DFT results

According to anisotropic Eliashberg theory in PBEsol, Mg3Ga2Al4 [P-62m] has a Tc (aniso. Eliashberg) of 0.3 K.
At the DFT-r2SCAN level, skutterudite CeFe4As12 shows a mass density of 7.42 g/cm3, a decomposition energy ΔEd (compound minus competing phases) of -36 meV per atom, a cohesive energy of 3.69 eV atom⁻¹ and a density of states at the Fermi energy of 0.07 per eV per atom.
According to r2SCAN+rVV10, Sr2AsCl [R-3m] has a mass density of 3.87 g/cm3, a decomposition energy ΔEd (compound minus competing phases) of 15 meV per atom and a cohesive energy of 4.06 eV atom⁻¹.
According to DFT-PBEsol, YbSnAs [P4/nmm] has an enthalpy of formation of -0.78 eV atom⁻¹.
At the isotropic Eliashberg theory in PBEsol level, ScS (scandium monosulfide) [P63/mmc] shows a superconducting transition temperature from isotropic Eliashberg theory of 0.0 K. In experiments on ScS (Fm-3m), the superconducting temperature is 4.8 K (by specific heat, on a polycrystal).
According to DFT-r2SCAN, half-Heusler HfPtSn has a high-frequency dielectric constant ε∞ of 14.74, a lowest Γ-point optical vibrational wavenumber of 153 cm^-1 and a highest phonon frequency of 187 cm^-1.
According to DFT-r2SCAN, NaLiRa2F6 [P4/mmm] has a high-frequency dielectric constant ε∞ of 2.49.
According to r2SCAN, from the optical spectrum, LuSi (lutetium monosilicide) [Cmcm] has a free-carrier plasma energy of 4.25 eV.
At the r2SCAN+rVV10 level, BPO4 (boron phosphate) [P21/c] shows a magnetic moment per atom of 0.00 μ_B/atom.
According to r2SCAN+rVV10, PbClF (lead chlorofluoride) [P31m] has a min. optical phonon freq. of 53 cm^-1 and a highest phonon frequency of 323 cm^-1.
According to DFT-r2SCAN, KSnAs3O6 [R3] has a theoretical Eg (direct) of 3.84 eV.
According to DFT-r2SCAN, Cd4Al6O12S [I-43m] has a V/N of 15.0 Å3/atom.
At the DFT-r2SCAN level, La3ScSb2 [P-4m2] shows an enthalpy of formation of -0.98 eV atom⁻¹.
At the DFT-PBEsol level, CaPt2Zn2 [I4/mmm] shows a theoretical band-gap energy of 0.00 eV.
According to r2SCAN+rVV10, KAg2P [I4/mmm] has a mass density of 4.51 g/cm3, a decomposition energy ΔEd (compound minus competing phases) of 91 meV per atom and a cohesive energy of 2.91 eV atom⁻¹.
According to DFT-r2SCAN, Te2O3F2 [Pmn21] has a high-frequency dielectric constant ε∞ of 3.22.
At the r2SCAN+rVV10 level, Mg2AsI [P-3m1] shows an enthalpy of formation of -0.93 eV atom⁻¹.
At the r2SCAN+rVV10 level, TlSbS2 (thallium antimony sulfide) [P2/c] shows a mass density of 6.04 g/cm3 and a cohesive energy of 3.22 eV atom⁻¹. In experiments on TlSbS2 (weissbergite, P-1), the density is 6.1 g/cm³ (X-ray).
At the DFT-r2SCAN level, PbCl2 (lead chloride) [P4/nmm] shows a V/N of 26.5 Å3/atom. When PbCl2 (Pnma) is measured, the volume is 25.91 Å³/atom (diffraction).
At the DFT-HSE06 level, Li2AgP [P63/mmc] shows an enthalpy of formation of -0.55 eV atom⁻¹.
At the r2SCAN+rVV10 level, SrBe2As2 [P-3m1] shows a magnetic moment per atom of 0.00 μ_B/atom.
According to DFT-PBEsol, NdTbO3 [P3m1] (compare: mixture) (remark: 4f levels left out) has a V0 (PBEsol) of 14.33 Å3/atom and an energy of formation ΔEf (GGA-PBEsol) of -3.468 eV atom⁻¹.
According to the Bethe-Salpeter equation (on r2SCAN's bands), CuMgCl3 [R-3c] has a Bethe-Salpeter binding energy Eb of the first singlet exciton of 0.803 eV, an energy of the first bright exciton relative to the lowest singlet exciton of 33 meV and a total oscillator strength of the first bright excitonic transition of 0.80 per nm³.
At the r2SCAN, for the best-conducting or the mean polarisation level, YMgAg [P-62m] shows an energy of the first plasmon for the polarisation of highest conductivity or averaged over polarisations of 11.48 eV.